First-principles data

When an ordered MgS0.5Se0.5(11-20) slab [R-3m] (3.8 Å slab) is calculated with HSE06@PBE, the computed smallest direct gap is 2.829 eV.
We ran r²SCAN on the (001) facet of neighborite (MgNaF3) (5.3 Å slab) and found that its computed smallest direct gap is 6.553 eV.
When the (010) surface of InGaN2 [Cm] (6.7 Å film) is calculated with PBE0@PBE, the computed smallest direct gap is 2.536 eV. Experiment gives In0.5Ga0.5N (alloy, wurtzite, P63mc) a band gap of 1.75 eV (film, 295 K, optical absorption).
When a hexagonal ZnTe(11-20) slab [P63mc] (6.5 Å slab) is calculated with GGA-PBE, the computed smallest direct gap is 2.169 eV. When ZnTe (P63mc) is measured, the optical gap is 3.13 eV (nanostructure, 1.5 nm, (11-20) face, UV-Vis absorption).
We ran r²SCAN+D3(BJ) on the (11-20) surface of Ga2GeTe [R3m] (8.3 Å film) and found that its computed smallest direct gap is 1.107 eV.
When an o-HfO2(100) slab [Pca21] (7.9 Å slab) is calculated with PW91, the computed smallest direct gap is 4.016 eV. Experiment gives bulk HfO2 (monoclinic, P21/c) a smallest direct gap of 5.61 eV (powder, 300 K, diffuse reflectance).
We ran PBE0@PBE on a (11-20) surface slab of GaLiS2 (slab thickness of about 8 Å, indexed in the ordered cell, S atoms nearest the surface replaced with O) and found that its computed smallest direct gap is 4.164 eV.
When a zinc blende AlAs(110) slab (8.0 Å slab) is calculated with vdW-DF, the computed smallest direct gap is 1.874 eV. Experiment gives bulk AlAs (F-43m) a smallest direct gap of 3.02 eV (at room temperature).
We ran HSE on a (110) surface slab of PdScSb (thickness: approx. 9 Å, indexing: ordered cell) and found that its computed smallest direct gap is 0.380 eV.
We ran rSCAN on a (111) surface slab of Mg2Ge (approx. thickness 11 Å, Ca instead of the outermost Mg) (remark: doubtful: the gap is so narrow that the bands may be crossed or inverted) and found that its computed smallest direct gap is 0.019 eV.
When a GaInO3(10-11) slab [R-3] (8.6 Å slab) is calculated with GGA-PBEsol, the computed smallest direct gap is 1.265 eV. Experiment gives bulk GaInO3 (β-Ga2O3 type, C2/m) a band gap of 3.3 eV (approximate).
When a sheet of Zr3TiSe8 [Pmm2] (1 layer) is calculated with HSE03 (remark: doubtful: differences from other cells or methods may come from unequal k-meshes, smearings or other settings), the computed smallest direct gap is 1.246 eV.
When a GeSi2N4(010) slab [P21/m] (7.4 Å slab) is calculated with GGA-PBEsol, the computed smallest direct gap is 0.996 eV.
When a TlAgSe(010) slab [Pnma] (4.6 Å slab) is calculated with PBE0@PBE, the computed smallest direct gap is 2.371 eV.
We ran GGA-PBE on a wurtzite InSb(11-20) slab (6.8 Å slab) and found that its computed smallest direct gap is 1.047 eV. In experiments on bulk InSb (zincblende, F-43m), the band gap is 0.17 eV (300 K).
When a rutile SnO2(110) slab (13.5 Å slab) is calculated with LDA, the computed smallest direct gap is 0.686 eV. Measurements on bulk SnO2 (P42/mnm) find a band gap of 3.6 eV (300 K, optical).